When CeO2S2Zr (R3m) is calculated with SevenNet-l3i5+D3(BJ) (machine-learned potential), the elastic constant C44 is 4.70 GPa and the Poisson's ratio (Hill average) is 0.339.
We ran PET-OMAD-S (machine-learned potential) on B2GaPbY6 (P4/mmm) and found that its elastic constant C44 is 41.00 GPa.
Experimentally, CuInSe2 (I-42d) has a Poisson's ratio of 0.35 (polycrystal, 295 K, from pulse-echo speeds of sound), a longitudinal speed of sound of 4.143 km/s (polycrystal, 295 K, ultrasonic pulse-echo), a transverse speed of sound of 2.1 km/s (diamond-like, literature experiment) and a Debye temperature of 222 K (chalcopyrite, calorimetric, 0 K value, low-temperature specific heat). We ran LDA on chalcopyrite copper indium selenide (remark: doubtful) and found that its elastic constant C44 is 34.01 GPa, its Poisson's ratio (Hill average) is 0.343, its longitudinal speed of sound in a polycrystal is 4.120 km/s, its transverse speed of sound in a polycrystal is 2.013 km/s and its elastic Debye temperature is 234.6 K.
We ran PET-MAD-S 1.6 (machine-learned potential) on Hf5N6Ti (P4/mmm) and found that its elastic constant C44 is 93.18 GPa and its Poisson's ratio (Hill average) is 0.259.
In experiments on C2N3Ti5 (alloy, Fm-3m), the Poisson's ratio is 0.212 (298 K, sound velocity). We ran GFN1-xTB (tight binding) on C2N3Ti5 (R-3m) and found that its elastic constant C44 is 111.4 GPa and its Poisson's ratio (Hill average) is 0.298.
We ran PET-MAD-S 1.6 (machine-learned potential) on N2WZr (P-6) and found that its elastic constant C44 is 169.0 GPa, its highest zone-centre vibration of the computed cell is 705.0 cm⁻¹, its Poisson's ratio (Hill average) is 0.272, its longitudinal speed of sound in a polycrystal is 6.731 km/s, its transverse speed of sound in a polycrystal is 3.764 km/s and its elastic Debye temperature is 548.4 K.
We ran PBEsol on As4GaIn4P (R3m) and found that its elastic constant C44 is 25.53 GPa.
We ran PBEsol on AsIn2P (I-42d) and found that its elastic constant C44 is 39.89 GPa.
We ran EAM (force field) on FeMoPt2 (P4/mmm) and found that its elastic constant C44 is 69.96 GPa, its Poisson's ratio (Hill average) is 0.388, its longitudinal speed of sound in a polycrystal is 4.104 km/s, its transverse speed of sound in a polycrystal is 1.756 km/s and its elastic Debye temperature is 243.5 K.
We ran PET-OMAD-S (machine-learned potential) on InN4ScY2 (R-3m) and found that its elastic constant C44 is 88.36 GPa, its Poisson's ratio (Hill average) is 0.248, its longitudinal speed of sound in a polycrystal is 6.953 km/s, its transverse speed of sound in a polycrystal is 4.023 km/s and its elastic Debye temperature is 564.9 K.
We ran PET-OMAD-S (machine-learned potential) on Al4CuRh (I422) and found that its elastic constant C44 is 22.97 GPa and its Poisson's ratio (Hill average) is 0.431.
We ran MACE-MPA-0 (machine-learned potential) on AlGa5N5P (P3m1) and found that its elastic constant C44 is 64.00 GPa, its Poisson's ratio (Hill average) is 0.257 and its Vickers hardness (empirical estimate) is 11.35 GPa.
When AlCo2Pb2 (P-3m1) is calculated with SevenNet-l3i5 (machine-learned potential), the elastic constant C44 is 17.23 GPa.
When N5TiZr4 (R-3m) is calculated with MACE-MPA-0 (machine-learned potential), the elastic constant C44 is 145.6 GPa and the Poisson's ratio (Hill average) is 0.282.
We ran LDA on BrC2Y3 (P-3m1) and found that its elastic constant C44 is 48.22 GPa, its Poisson's ratio (Hill average) is 0.242, its longitudinal speed of sound in a polycrystal is 5.592 km/s, its transverse speed of sound in a polycrystal is 3.261 km/s and its elastic Debye temperature is 408.4 K.
We ran PET-OMat-S (machine-learned potential) on NiRuSi2 (P4/mmm) and found that its elastic constant C44 is 71.74 GPa, its Poisson's ratio (Hill average) is 0.357, its longitudinal speed of sound in a polycrystal is 6.300 km/s, its transverse speed of sound in a polycrystal is 2.971 km/s and its elastic Debye temperature is 434.6 K.